HSE06 run on In2Al4As5Sb (P3m1), (0001) plane strained biaxially by -0.5% finished: mean electron mass = 0.11 m_e
r2SCAN run on intermetallic SrIr2In9 (P6/mmm), (11-20) plane strained biaxially by -1.2% finished: volume = 24 Å³/atom
HSE06+BSE run on PF4 (P1), lattice parameters set to AsF4 values finished: binding energy of the lowest direct exciton = 3.196 eV, energy of the lowest bright exciton = 5.003 eV, refractive index at 589 nm with excitons = 1.500
HSE06 run on intermetallic Rh2CoSn (I4/mmm) finished: net moment = 0.6 μB/atom; vs experiment: saturation moment per atom = 0.61 μB
HSE06 run on anticotunnite Li2O, uniaxial strain ε = +0.75% along [001] (remark: doubtful: the differences between the cells may be largely numerical noise or rounding) finished: mean electron mass = 0.77 m_e
PBEsol+SOC run on intermetallic EuAu3Ga (I4mm) finished: net moment = 1.4 μB/atom
AM05 run on Sc4CoAg3 (P4/mmm), +1.2% uniaxial strain along [001] finished: density of states within about 0.2 eV of the Fermi level = 0.907 states/eV per atom, largest spin moment on one atom = 0.000 μB
r2SCAN run on Nb7Ti (I4/mmm) finished: lowest optical phonon at the zone centre (negative if imaginary) = 101.5 cm⁻¹
HSE06 run on intermetallic AuSnBi (Cm) (remark: doubtful: it includes the strain energy of another functional's geometry) finished: energy of formation = 0.0 eV/atom
OFR2 run on Hf4GaGeB2 (P-6m2) finished: energy of formation = -0.6 eV/atom
HSE06 run on Zr2Nb3Te4 (zirconium niobium telluride) (Cm) (remark: doubtful: it includes the strain energy of another functional's geometry) finished: energy of formation = -0.7 eV/atom
r2SCAN run on ScIrCoGe (F-43m), at 20 GPa finished: net moment = 0.3 μB/atom
AM05 run on Mg2ZrMnN4 (magnesium zirconium manganese nitride) (P2/m) (remark: doubtful: it includes the strain energy of another functional's geometry) finished: energy of formation = -1.1 eV/atom
GW (G0W0 from r2SCAN) run on AlSBr (P21/m) finished: calculated smallest direct gap = 5.638 eV
rVV10 run on C9H9NO2 (P-1), +2.4% equibiaxial strain in (001), other strain components zero finished: energy relative to the unstrained cell = 1.033 meV/atom, mean in-plane stress, positive in tension = 0.716 GPa
r2SCAN run on VSe (P63/mmc), -1% biaxial strain in the (0001) plane (remark: not the ground state) finished: volume = 19 Å³/atom; vs experiment: unstrained VSe (P63/mmc): volume = 16.59 Å³/atom (diffraction)
HSE06 run on intermetallic TaPt6Pb (Amm2), (100) plane strained biaxially by +0.5% finished: calculated band gap = 0.0 eV
ωB97X run on BaPrAlO4 (barium praseodymium aluminum oxide) (I4mm) finished: net moment = 0.3 μB/atom
r2SCAN run on LaLuAu2O6 (R32) finished: volume = 13 Å³/atom
r2SCAN run on intermetallic FePd4Ni4 (I4/mmm), (110) plane strained biaxially by -1.5% finished: volume = 13 Å³/atom
PBEsol run on intermetallic Au3Cu (Pm-3m), (111) plane strained biaxially by +2% (remark: doubtful) finished: density of states within about 0.2 eV of the Fermi level = 0.302 states/eV per atom, mean Fermi velocity = 8.796 10⁵ m/s, energy relative to the unstrained cell = 5.602 meV/atom
HSE06 run on AgGe2As3 (Imm2) finished: energy of formation = 0.0 eV/atom
vdW-DF3-opt2 run on Pd8Pb2Bi (C2/m) (remark: doubtful: it includes the strain energy of another functional's geometry) finished: energy of formation = -0.2 eV/atom
TASK run on La2Ir4GaSi3 (lanthanum iridium gallium silicide) (P-4m2) finished: calculated band gap = 0.0 eV
r2SCAN run on 2H-Ge, (11-20) plane strained biaxially by +4.5% finished: lattice constant a = 4.119 Å, lattice constant c = 6.902 Å, density = 4.901 g/cm³, mean distance to the nearest neighbour = 2.490 Å, shortest distance from Ge to its first shell of neighbours = 2.490 Å, longest distance from Ge to its first shell of neighbours = 2.566 Å; vs experiment: Ge (P63/mmc): a = 3.986, c = 6.577 Å (nanostructure, synchrotron X-ray diffraction); unstrained Ge (diamond, Fd-3m): density = 5.36 g/cm³ (293 K)
WC run on Co7Sn (Fm-3m) (remark: doubtful) finished: density of states within about 0.2 eV of the Fermi level = 1.405 states/eV per atom
BLYP run on Ba2SrY3Ag3Al3 (Imm2) finished: density of states within about 0.4 eV of the Fermi level = 0.747 states/eV per atom
HSE06 run on ordered Sn0.2Si0.8 (I41/amd), lattice parameters set to GeSi4 values finished: calculated band gap = 0.5 eV
PET-OMat-S (machine-learned potential) run on Hg3Zn3S4Te2 (P3m1) (remark: without LO-TO splitting) finished: top optical phonon = 308 cm-1
TM run on intermetallic Ti3Cu2In3 (P-62m) finished: net moment = 0.1 μB/atom
PBEsol run on Li2CdSi (lithium cadmium silicide) (F-43m) finished: energy of formation = -0.2 eV/atom
PBEsol run on intermetallic RhCu7 (P-6m2), under 10 GPa pressure finished: density of states within about 0.2 eV of the Fermi level = 0.383 states/eV per atom